Simulation summary

When orthorhombic CdP$_{2}$ is calculated with r²SCAN+rVV10, the calculated E$_{g}$ is 1.59 eV. In the lab, CdP2 (phase not stated) shows a band gap of 1.93 eV (approximate).
We ran r²SCAN on monoclinic RePN$_{3}$ in C2/c and found that its calculated E$_{g}$ is 0.31 eV.
When Na3AgBi2O6 in C2 is calculated with DD-r²SCANH with spin-orbit coupling, the calculated E$_{g}$ is 2.70 eV.
We ran HSE on tetragonal In$_{2}$NF$_{3}$ in I$\bar{4}$2d and found that its calculated E$_{g}$ is 1.95 eV.
When MgGa3 in I4/mmm is calculated with GGA-PBE, the calculated E$_{g}$ is 0.00 eV.
When cubic AlTaO$_{4}$ in F$\bar{4}$3m is calculated with HSE, the calculated E$_{g}$ is 6.44 eV.
When cubic Rb$_{2}$TaBr$_{6}$Cl in Fd$\bar{3}$m is calculated with HSE, the calculated E$_{g}$ is 3.02 eV.
We ran r²SCAN on orthorhombic CaGdRu$_{2}$O$_{6}$ in Pmn2$_{1}$ and found that its calculated E$_{g}$ is 0.00 eV.
We ran r²SCAN on tetragonal ClF$_{5}$ in I4 and found that its calculated E$_{g}$ is 4.08 eV.
We ran HSE on monoclinic Tl$_{2}$Hg$_{3}$S$_{4}$ in C2 and found that its calculated E$_{g}$ is 1.51 eV. Experiment gives Tl2Hg3S4 (C2/c) an optical gap of 2.05 eV (at an unstated temperature).
We ran HSE on cubic KLaBiScO$_{6}$ in F$\bar{4}$3m and found that its calculated E$_{g}$ is 3.90 eV.
We ran DD-r²SCANH with spin-orbit coupling on KTeO2F in Cm and found that its calculated E$_{g}$ is 5.53 eV.
We ran r²SCAN on tetragonal Co$_{2}$Ni$_{4}$B$_{3}$ in I4/mcm (non-spin-polarized) and found that its calculated E$_{g}$ is 0.00 eV.
When CoMn2O4 in I41/amd is calculated with r²SCAN, the calculated E$_{g}$ is 0.00 eV.
When cubic K$_{4}$MnCl$_{6}$ in Im$\bar{3}$m is calculated with r²SCAN+U, the calculated E$_{g}$ is 4.22 eV.
When Ag2P3 in C2/m is calculated with HSE, the calculated E$_{g}$ is 1.02 eV.
When trigonal MnFeSb$_{2}$ in P$\bar{3}$m1 is calculated with GGA-PBE, the calculated E$_{g}$ is 0.00 eV.
We ran r²SCAN on CsNaGeF6 in F-43m and found that its calculated E$_{g}$ is 6.98 eV.
We ran HSE on monoclinic Hg$_{4}$O$_{2}$BrF in Pc and found that its calculated E$_{g}$ is 2.34 eV.
We ran GGA-PBE on orthorhombic CsTl$_{2}$VS$_{4}$ in Ama2 and found that its calculated E$_{g}$ is 2.01 eV.
When orthorhombic BaHgGeS$_{4}$ in Ama2 is calculated with HSE, the calculated E$_{g}$ is 2.99 eV.
When rhombohedral CrWO$_{3}$F$_{3}$ in R3 is calculated with r²SCAN, the calculated E$_{g}$ is 2.46 eV.
When orthorhombic VOF$_{2}$ in Ima2 is calculated with r²SCAN+U+rVV10, the calculated E$_{g}$ is 1.85 eV.
When trigonal BiHfSbO$_{6}$ in P312 is calculated with r²SCANh, the calculated E$_{g}$ is 3.71 eV.